At the HSE06 level, AsP6 (P2) shows a calculated least direct gap of 2.11 eV and a calculated band gap with spin-orbit coupling of 2.02 eV.
According to HSE06+D3, W3SeS5 (Cmc21) has a calculated band gap of 1.2 eV.
According to r2SCAN, a (10-10)-oriented surface of CaAl12O19 (P6_3/mmc) has an ionization potential of 5.8 eV.
At the r2SCAN level, LiSrCaMg2ScN4 (P21/m) shows a density of 3.41 g/cm³, an energy above competing phases of 40 meV/atom and a cohesive energy of 4.27 eV/atom.
According to r2SCAN, Na6Ga3Al3Te4O24 (I-43d) has a net moment of 0.0 μB per atom.
According to r2SCAN, a (20-21)-oriented surface of Mo2GeC (P6_3/mmc) has a surface energy of 1.5 J/m².
At the HSE06 level, Li12UMo5O24 (P1) shows an energy of formation of -2.3 eV per atom.
According to r2SCAN+rVV10, a v(Mg)^0 center in Bi2MgTe4 (C2/m) has a change of the net moment by a vacancy of 0.00 μB.
According to r2SCAN, K2MgPd3S2 (P-3m1) has a volume of 26 Å³ per atom.
According to r2SCAN+rVV10, CuAlSiTe4 (I-4) has a density of 5.24 g/cm³, an energy above competing phases of 1 meV/atom and a cohesive energy of 3.51 eV/atom. Experimentally, CuAlSiTe4 (tetragonal) has a density of 4.86 g/cm³ (calculated from X-ray cell).
At the r2SCAN+rVV10 level, CsHf4N5 (P63/mmc) shows a bulk modulus of 167 GPa.
According to r2SCAN+rVV10, ZnS (Pa-3) has a volume of 18 Å³ per atom. When ZnS (16-layer polytype, P63mc) is measured, the volume is 19.78 Å³/atom (diffraction).
According to r2SCAN, Sc15WRu8OsPt7 (R3m) has a volume of 17 Å³ per atom.
At the r2SCAN level, a (0 0 1)-oriented surface of D022 HfGa3 (I4/mmm) shows a surface energy of 1.6 J/m².
According to GW (G0W0@r2SCAN), SnGeSe4 (I-4) (start: r²SCAN) has a calculated band gap of 2.5 eV.
At the r2SCAN level, LaReBeB3 (Pbam) shows a density of 8.44 g/cm³, an energy above competing phases of 143 meV/atom and a cohesive energy of 6.01 eV/atom.
At the r2SCAN level, a (10-13)-oriented surface of Mg2Ti3O8 (P6_3mc) shows a surface energy of 1.1 J/m².
According to r2SCAN+rVV10, MgSi4C4O (P3m1) has a volume of 10 Å³ per atom.
At the LDA level, Mg3Ag5 (P-4m2) shows a volume of 17 Å³ per atom.
According to PBEsol, Zr4W3Re5 (R-3m) has a bulk modulus of 253 GPa.
According to r2SCANh, Zn8Al8BiAs7S8 (R3m) has a volume of 22 Å³ per atom.
According to r2SCAN, CaAl2SiO4(OH)4 (I41/a) has a volume of 9 Å³ per atom. Experiment gives it a volume of 8.92 Å³/atom (diffraction).
At the an optimally tuned hybrid (PBE-based, with a spin-orbit correction) level, Zr3SiO8 (I-42m) shows a calculated excess of the least direct gap over the band gap, by the optimally tuned hybrid of 0.20 eV.
At the r2SCAN level, Mn2FeCr5N8 (P4/mmm) shows a net moment of 0.0 μB per atom.